{"compound": "InB3P4", "space_group": "Amm2", "method": "rVV10", "crystallographic density Dx [g/cm³]": 2.857, "⟨dNN⟩ [angstrom]": 1.974, "lattice parameter along the a axis [angstrom]": 3.406, "b-axis length [angstrom]": 14.81, "lattice constant c [angstrom]": 12.50, "mean In-site bond distance (CN = 3) [angstrom]": 2.263}
{"compound": "matlockite-type SrFBr", "space_group": "P4/nmm", "system": "-1% uniaxial strain along [110]", "method": "DFT-r2SCAN", "energy relative to the unstrained structure [meV/atom]": 0.446, "uniaxial stress (+ tensile, − compressive) [GPa]": -0.579}
{"compound": "Au2CuSn3", "space_group": "C2/m", "method": "PET-MAD-S 1.6 (machine-learned potential)", "Voigt–Reuss–Hill shear modulus [GPa]": 24.88, "VRH-averaged elastic modulus E [GPa]": 67.70, "Poisson's ratio from the Hill-averaged bulk and shear moduli": 0.361, "longitudinal sound speed in the polycrystalline material [km/s]": 3.302, "polycrystalline transverse sound velocity [km/s]": 1.542, "ΘD (elastic) [K]": 185.8}
{"compound": "BiAsSb6Se12", "space_group": "Pm", "system": "+1% biaxial strain in the (001) plane, other dimensions held", "method": "PBE+D3(BJ)", "energy relative to the unstrained structure [meV/atom]": 1.814, "mean in-plane normal stress in the tension-positive convention [GPa]": 1.121}
{"compound": "ordered Ga0.5Al0.5P", "space_group": "P-4m2", "system": "-1% biaxial strain in the (001) plane", "method": "GFN1-xTB (tight binding)", "atomic volume [Å³/atom]": 21.7}
{"compound": "KYHf2S6", "space_group": "Amm2", "method": "MACE-MPA-0 (machine-learned potential)", "softest optical mode frequency at q = 0 (negative if unstable) [cm⁻¹]": -67.37}
{"compound": "ordered PbCl0.4Br1.6", "space_group": "P4/n", "method": "DFT-PBEsol", "remark": "without LO-TO splitting", "highest phonon wavenumber at q = 0 (without LO–TO splitting) [cm⁻¹]": 187}
{"compound": "ZrVS4", "space_group": "P-3m1", "method": "PBE+D3(BJ)", "highest spin moment of any atom [Bohr magnetons]": 1.008}
{"compound": "ordered WS1.5Se0.5", "system": "isolated sheet, +1% uniaxial strain along a shortest lattice vector", "method": "DFT-PBEsol", "in-plane lateral strain [%]": -0.201}
{"compound": "Ta2S5", "space_group": "Cmmm", "method": "DFT-PBE", "near-Fermi-level density of states (DOS, window half-width ≈ 0.2 eV) [states/eV per atom]": 0.542}
{"compound": "NaInO2", "space_group": "R-3m", "method": "MACE-MPA-0+D3(BJ) (machine-learned potential)", "remark": "doubtful: the cell is unstable against strain in DFT", "elastic stiffness c11 [GPa]": 146.8, "elastic stiffness c12 [GPa]": 55.17, "elastic stiffness c13 [GPa]": 40.01, "elastic stiffness c33 [GPa]": 238.5, "elastic stiffness c44 [GPa]": -28.87}
{"compound": "ordered PtGe0.25Si0.75", "space_group": "Pm", "method": "DFT-PBE", "remark": "doubtful: it includes the strain energy of another functional's geometry", "ΔHf [eV/atom]": -0.60}
{"compound": "KLaTi2O6", "space_group": "Amm2", "method": "LAK", "remark": "doubtful: it includes the strain energy of another functional's geometry", "ΔHf [eV/atom]": -3.43}
{"compound": "NaCl-type yttrium antimonide", "system": "on the lattice of YBi", "method": "CHGNet 0.3.0 (machine-learned potential)", "longitudinal sound speed in the polycrystalline material [km/s]": 2.949, "polycrystalline transverse sound velocity [km/s]": 1.365, "ΘD (elastic) [K]": 144.2}
{"compound": "Fe2Co3Cu3", "space_group": "P4mm", "method": "DFT-r2SCAN", "near-Fermi-level density of states (DOS, window half-width ≈ 0.2 eV) [states/eV per atom]": 0.478, "near-EF spin polarization [%]": -52.71, "highest spin moment of any atom [Bohr magnetons]": 3.062}
{"compound": "LiH2OCl", "space_group": "Cmcm", "method": "PET-OMat-S (machine-learned potential)", "atomic volume [Å³/atom]": 11.3, "lab value": "volume 11.10 Å³/atom (diffraction)"}